Computed values

| Crystal | Space group | System | Functional | Computed smallest direct gap [eV] | expt. |
|---|---|---|---|---|---|
| Cs2Ge2Br3I3 | Pmmm | under an applied pressure of 1.5 GPa | HSE06@PBE | 0.793 | - |
| cesium sodium lanthanum chloride | P4/mmm | under an applied pressure of 4 GPa | HSE06@PBE | 5.321 | - |
| Pt4Tl2Bi3Cl3 | - | nanosheet | HSE06@PBE | 2.106 | - |
| BAl2P3 | P3m1 | - | DFT-r2SCAN | 1.379 | - |
| Al2AsSb | C222 | uniaxial strain ∥ [100]: -3% | HSE06@PBE | 1.690 | - |
| Li5NbO5 | C2/m | - | HSE06@PBE | 5.171 | - |
| Cd3MgS2Se2 | Cmm2 | - | HSE06@PBE | 2.132 | - |
| tausonite (strontium titanium trioxide) | - | uniaxial strain ∥ [110]: -1% | GW (G₀W₀@PBE) | 3.624 | unstrained SrTiO3 (cubic perovskite, Pm-3m): smallest direct gap = 3.75 eV |
| Ge3Si3N8 | C2 | uniaxial ε_[001] = -4.5%, ε⊥ = 0 | HSE06@PBE | 4.726 | - |
| scandium orthoniobate | P-4m2 | under an applied pressure of 6 GPa | GW (G₀W₀@PBE) | 3.384 | ScNbO4 (monoclinic wolframite-type, P2/c) at ambient pressure: band gap = 4.8 eV (powder, UV-vis diffuse reflectance) |
| 6H-carborundum | - | (0001) biaxial strain, ε = +2% | rSCAN | 3.562 | unstrained SiC (3C, F-43m): smallest direct gap = 6.0 eV (298 K) |
| chalcopyrite NaPN2 | I-42d | -2.4% biaxial strain in the (001) plane, other dimensions held | PBE0@PBE | 7.166 | - |